Computed values

HfZrTiSiO8 (I-4m2), +2% biaxial strain in the (110) plane, other dimensions held
functional: GW (G0W0@PBE)
computed smallest direct gap: 5.599 eV

Ba6SnPbO2 (#225)
functional: SevenNet-0 (machine-learned potential)
lowest optical phonon at the zone centre (negative if imaginary): 14.63 cm⁻¹

ZnSnAsSb (R3m), +2% uniaxial strain along [1-100]
functional: DFT (PBEsol)
volume: 28.0 Å³/atom

In2GaAlSb4 (Pmm2), +1% biaxial strain in the (001) plane
functional: SevenNet-l3i5 (machine-learned potential)
energy relative to the unstrained cell: 1.042 meV/atom
mean in-plane stress, positive in tension: 0.502 GPa

PdAu (P4/nmm)
functional: SCAN
computed band gap: 0.00 eV

CuAu-ordered GaInP2 (P-4m2), +1.6% biaxial strain in the (001) plane
functional: HSE06@PBE
computed band gap: 1.67 eV
experiment: unstrained GaInP2 (phase not stated): band gap = 1.86 eV (lattice-matched to GaAs; varies with ordering)

ZnAuCu (#74)
functional: DFT (PBE)
density: 11.09 g/cm³
mean distance to the nearest neighbour: 2.617 Å
lattice constant a: 4.824 Å
lattice constant b: 5.723 Å
lattice constant c: 7.070 Å
mean distance from the Zn site to its 16 nearest neighbours: 3.078 Å

ZrFeSi (#62)
functional: DFT (PBE)
formation energy: -0.77 eV/atom

anatase-type zirconium oxide (#141), +2% biaxial strain in the (001) plane
functional: B3LYP
computed smallest direct gap: 5.905 eV
experiment: unstrained ZrO2 (monoclinic, P21/c): smallest direct gap = 5.3 eV (electron energy loss spectroscopy)

D022 NbPd3 (I4/mmm)
functional: DFT (PBE)
formation energy: -0.43 eV/atom

delta2-molybdenum mononitride, +4.5% uniaxial strain along [11-20]
functional: DFT (PBEsol)
volume: 10.0 Å³/atom
experiment: unstrained MoN (P63mc): volume = 10.01 Å³/atom (diffraction)

Be3Ti (R-3m), +1.6% uniaxial strain along [11-20]
functional: DFT (PBEsol)
density of states within about 0.4 eV of the Fermi level: 0.530 states/eV per atom
spin polarisation near the Fermi level: -8.84 %
largest spin moment on one atom: 0.592 μB
energy relative to the unstrained cell: 1.816 meV/atom
uniaxial stress, positive in tension: 3.581 GPa

SnGe3Si2N8 (Pm), +3% biaxial strain in the (001) plane
functional: DFT (PBEsol)
hole mass (harmonic mean over directions): 1.352 m_e
energy relative to the unstrained cell: 20.61 meV/atom
mean in-plane stress, positive in tension: 8.864 GPa

WReS3Se (P3m1)
functional: optB88-vdW
remark: without LO-TO splitting
highest zone-center phonon: 422 cm-1

ordered Si0.5Ge0.5 (#194)
functional: PET-OMAD-S (machine-learned potential)
elastic Debye temperature: 309.0 K

ordered Sn0.25Ge0.25Si0.5O2 (#156)
functional: DFT (LDA)
remark: doubtful: it includes the strain energy of another functional's geometry
formation energy: -2.20 eV/atom

tetragonal germanium oxide, +0.75% biaxial strain in the (001) plane
functional: PET-OMat-S (machine-learned potential)
energy relative to the unstrained cell: 1.012 meV/atom
mean in-plane stress, positive in tension: 2.161 GPa

GeSi3C3Sn (C2), +3% biaxial strain in the (001) plane
functional: PBEsol0
computed smallest direct gap: 1.740 eV

Pd3Cu3Sn2 (#25)
functional: SevenNet-l3i5 (machine-learned potential)
remark: without LO-TO splitting
highest zone-center phonon: 194 cm-1

LaLuO3 (lanthanum lutetium oxide) (#156), +1% biaxial strain in the (0001) plane
functional: DFT (PBE)
lattice constant a: 3.823 Å
lattice constant c: 17.74 Å
density: 8.027 g/cm³
mean distance to the nearest neighbour: 2.335 Å
shortest distance from O to its first shell of neighbours: 2.174 Å
longest distance from O to its first shell of neighbours: 3.145 Å

AlSb (F-43m), +1% uniaxial strain along [111], other dimensions held
functional: DFT (r2SCAN)
remark: doubtful: the k-points may have missed a band edge, or a crossing of bands
electron effective mass: 0.34 m_e
experiment: unstrained AlSb (F-43m): electron mass = 0.29 m_e (conductivity, X minima)

MgPb2TeO6 (Fm-3m), -0.75% biaxial strain in the (001) plane
functional: DFT (PBEsol)
volume: 12.6 Å³/atom
experiment: unstrained MgPb2TeO6 (Fm-3m): volume = 12.79 Å³/atom (diffraction)

ordered Ga0.75Al0.25P (#8)
functional: DFT (PBEsol)
remark: doubtful
electron effective mass: 0.32 m_e

ScPb2NbO6 (#25)
functional: MS2
remark: doubtful
hole mass (harmonic mean over directions): 0.538 m_e

B1 rubidium hydride
functional: DFT (PBEsol)
density: 2.759 g/cm³
mean distance to the nearest neighbour: 2.963 Å
lattice constant a: 5.927 Å
mean distance from the Rb site to its 6 nearest neighbours: 2.963 Å
experiment: density = 2.59 g/cm³ (rock salt, X-ray density), a = 6.037 Å (X-ray diffraction)

IrCu3 (#225)
functional: DFT (LDA)
remark: doubtful: the cell is unstable against strain in DFT
elastic constant C11: 224.5 GPa
elastic constant C12: 238.4 GPa
elastic constant C44: 120.9 GPa

MgSnO3 (R32), on the lattice of CdSnO3
functional: DFT (PBEsol)
mean distance to the nearest neighbour: 2.140 Å
mean distance from the Mg site to its 6 nearest neighbours: 2.257 Å

SnMgTiTe4 (#160)
functional: vdW-DF-C09
density of states within about 0.2 eV of the Fermi level: 0.493 states/eV per atom
spin polarisation near the Fermi level: 55.04 %
largest spin moment on one atom: 0.361 μB

Ca2NH (P-3m1), -3% uniaxial strain along [0001]
functional: DFT (PBEsol)
energy relative to the unstrained cell: 5.308 meV/atom
uniaxial stress, positive in tension: -3.450 GPa

LaNbO4 (Cmmm)
functional: SevenNet-0 (machine-learned potential)
volume: 15.3 Å³/atom
experiment: LaNbO4 (C2/c): volume = 13.85 Å³/atom (diffraction)

Fe5Co3Ni2 (Cmmm)
functional: DFT (PBEsol)
density of states at the Fermi level: 1.089 states/eV per atom
spin polarisation near the Fermi level: -73.41 %
largest spin moment on one atom: 2.733 μB

ordered Sn0.5Si0.5C (#187)
functional: rev-vdW-DF2
density: 4.004 g/cm³
mean distance to the nearest neighbour: 1.955 Å
lattice constant a: 3.386 Å
lattice constant c: 7.136 Å
mean distance from the Sn site to its 3 nearest neighbours: 1.955 Å